- ordered Sc<sub>0.6</sub>Al<sub>0.4</sub>N in R-3m, (0001)-plane biaxial strain: +0.8%: DFT (PBE) electron effective mass 0.35 electron masses
- Al<sub>2</sub>B<sub>2</sub>N<sub>3</sub>As in P-6m2: rVV10 calculated band gap 0.00 eV
- Li<sub>2</sub>TaSbO<sub>6</sub> in C2/m: DFT (PBE) (remark: doubtful: it includes the strain energy of another functional's geometry) formation energy -2.10 eV per atom
- Si<sub>2</sub>CGe in P3m1, under uniaxial strain of +1.6% in the [11-20] direction: DFT (LDA) density of states within about 0.2 eV of the Fermi level 0.174 states/eV per atom
- cubic perovskite RbPbCl3 in Pm-3m, at 0.5 GPa: GLLB-SC electron effective mass 0.30 electron masses
- SiGe5P8 in Pm: PBE0 calculated band gap 1.11 eV
- ZnTe in P6422: DFT (PBEsol) volume 25.1 Å³ per atom; vs expt.: ZnTe (F-43m): volume = 28.22 Å³/atom (diffraction)
- Mn<sub>2</sub>FeO<sub>3</sub> in P2/m, (001)-plane biaxial strain: -2.25%: DFT (PBE) density of states within about 0.4 eV of the Fermi level 0.682 states/eV per atom, spin polarisation near the Fermi level -19.38 %, largest spin moment on one atom 4.321 μB, energy relative to the unstrained cell 7.245 meV/atom, mean in-plane stress, positive in tension -4.444 GPa
- ordered CoPtGe<sub>0.5</sub>Si<sub>1.5</sub> in Pm: DFT (PBEsol) volume 13.4 Å³ per atom
- SnSiGe2 in P-4m2: DFT (LDA) lattice constant a 4.077 Å, lattice constant c 5.789 Å, density 5.039 g/cm³, mean distance to the nearest neighbour 2.462 Å, shortest distance from Ge to its first shell of neighbours 2.422 Å, longest distance from Ge to its first shell of neighbours 2.583 Å
- CaPbZr<sub>2</sub>O<sub>6</sub> in I-42m, constrained to the SrPbZr<sub>2</sub>O<sub>6</sub> lattice: revTPSS hole mass (harmonic mean over directions) 1.387 m_e
- ordered Al<sub>0.5</sub>In<sub>1.5</sub>O<sub>3</sub> in R3: DFT (PBE) (remark: doubtful: it includes the strain energy of another functional's geometry) formation energy -1.82 eV per atom
- Ni5Zn4Ga in P4/m: DFT (r2SCAN) volume 11.6 Å³ per atom
- Sb<sub>2</sub>S<sub>3</sub>, 2D slab: PW91 electron affinity 4.36 eV
- LaSbN<sub>2</sub>Cl<sub>2</sub> in Pmm2: PBE+D4 formation energy -0.68 eV per atom
- CaCu5-type LaCo<sub>5</sub>, (11-20)-plane biaxial strain: +2.4%: DFT (PBEsol) volume 14.0 Å³ per atom; vs expt.: unstrained LaCo5 (P6/mmm): volume = 14.96 Å³/atom (diffraction)
- HfZr5N6 in P2/m, +1.2% biaxial strain in the (001) plane: PET-OMat-S (machine-learned potential) volume 12.2 Å³ per atom
- Na<sub>2</sub>HgSiO<sub>4</sub> in C222<sub>1</sub>: HSE06@PBE calculated smallest direct gap 3.251 eV
- ScAs in Fm-3m, constrained to the YAs lattice: DFT (PBEsol) bulk modulus 41 GPa
- GeBi<sub>2</sub>Te<sub>4</sub>, 2D slab: SCAN calculated band gap 0.41 eV
- MoS<sub>2</sub>, 2D slab, constrained to the MoSe<sub>2</sub> lattice: DFT (PBEsol) ionization energy 5.76 eV
- Cu<sub>3</sub>Au<sub>3</sub>Sn<sub>2</sub> in P-6m2: MACE-MPA-0 (machine-learned potential) volume 17.5 Å³ per atom
- PbSrTi<sub>2</sub>O<sub>6</sub> in P4mm: DFT (r2SCAN) lowest optical phonon at the zone centre (negative if imaginary) -71.64 cm⁻¹
- ordered GaP<sub>0.4</sub>As<sub>0.4</sub>Sb<sub>0.2</sub> in Imm2: GFN1-xTB (tight binding) (remark: without LO-TO splitting) highest zone-center phonon 314 cm⁻¹